crystal  space group  case  functional  remark  result  experimental value
C12H24N2S2  P-1  at 4.5 GPa  MS-B86bl  -  calculated smallest direct gap 2.146 eV  -
Pb3Sn2O7 (lead tin oxide)  R-3c  -  DFT (LDA)  -  electron effective mass 1.21 m_e  -
SrCu2SnSb2  P-3m1  -  DFT-PBEsol  -  density of states within about 0.2 eV of the Fermi level 0.178 states/eV per atom; shear modulus (Hill average) 24.27 GPa; Young's modulus (Hill average) 63.74 GPa; elastic constant C11 109.0 GPa; elastic constant C12 60.20 GPa; elastic constant C13 40.45 GPa  -
Sr2Ta2O7  Cmc21  -  DFT-r2SCAN  -  volume 14.1 Å³/atom  volume 13.84 Å³/atom (diffraction)
NaZnAsO4  I-4  -  DFT-PBEsol  -  electron effective mass 0.43 m_e  -
KHI2  R-3m  -  PET-OMat-S+D3(BJ) (machine-learned potential)  -  volume 44.5 Å³/atom  -
SnSb2Se2Te2  I-4m2  -  MN15-L  doubtful  density of states within about 0.2 eV of the Fermi level 0.244 states/eV per atom  -
Zr2BC  Cmcm  -  DFT-r2SCAN  -  bulk modulus 200 GPa  -
TiTa2SiC4  R3m  -  DFT-r2SCAN  -  formation energy -0.43 eV/atom  -
CSe2  P42/mnm  at 1 GPa  r2SCAN+D4  -  volume 27.3 Å³/atom  -
Al8C2S7O  Cm  -  DFT-PBEsol  -  hole mass (harmonic mean over directions) 1.032 m_e  -
C14H18Ag2Cl4As2  C2/m  -  rVV10  -  density of states within about 0.4 eV of the Fermi level 0.083 states/eV per atom  -
Ga2Al4P3Sb3  P-4m2  -3.6% isotropic strain within the (001) plane  DFT-HSE06  -  electron effective mass 0.27 m_e  -
Mn3Si (manganese silicide)  Pm-3n  -  MS-B86bl  doubtful  formation energy -0.13 eV/atom  Mn3Si (Fm-3m): formation enthalpy -103 kJ/mol (298 K)
Zr4Ir7Ge6  Im-3m  -  PET-OMat-S (machine-learned potential)  -  formation energy -0.76 eV/atom  -
high-pressure orthorhombic FeP4  -  -  DFT-HSE06  -  lattice constant a 4.973 Å; lattice constant b 10.17 Å; lattice constant c 5.510 Å; density 4.286 g/cm³; mean distance to the nearest neighbour 2.169 Å  a = 5.005, b = 10.213, c = 5.53 Å (diffraction, on the paper's own axes), density 4.22 g/cm³ (orthorhombic high-pressure (p), 298 K, X-ray density)
low cristobalite (SiO2)  -  -  DFT-r2SCAN  -  volume 14.3 Å³/atom  volume 14.35 Å³/atom (diffraction)
V5B6  Cmmm  +1.2% biaxial strain in the (001) plane  DFT-PBEsol  -  density of states within about 0.4 eV of the Fermi level 0.382 states/eV per atom; energy relative to the unstrained cell 4.968 meV/atom; mean in-plane stress, positive in tension 7.698 GPa  -
MnS2 (manganese sulfide)  P63mc  -2.4% isotropic strain within the (0001) plane  rev-vdW-DF2  -  density of states within about 0.2 eV of the Fermi level 0.485 states/eV per atom; spin polarisation near the Fermi level -15.55 %; largest spin moment on one atom 2.616 μB; magnetocrystalline anisotropy (positive for an easy axis) -0.045 meV/atom; magnetocrystalline anisotropy per volume (positive for an easy axis) -0.420 MJ/m³; orbital moment of the most magnetic element -0.001 μB  unstrained MnS2 (pyrite, Pa-3): ordered moment 5 μB (for Mn)
C8H4N2S2  P21/c  at 4.5 GPa  r2SCAN+D3(BJ)  -  hole mass (harmonic mean over directions) 1.722 m_e  -
BaCuIn  C2/m  -  DFT-r2SCAN  -  density of states within about 0.2 eV of the Fermi level 0.613 states/eV per atom  -
Pb4ZnTe5 (lead zinc telluride)  C2/m  -  MACE-MPA-0 (machine-learned potential)  -  lowest optical phonon at the zone centre (negative if imaginary) -63.14 cm⁻¹  -
In5Ga3Se8 (indium gallium selenide)  P3m1  -  r2SCAN+D3(BJ)  -  volume 27.7 Å³/atom  -
Ti-Nb-Co compound TiNbCo4  P4122  -  PET-OMat-S (machine-learned potential)  -  bulk modulus 195 GPa  -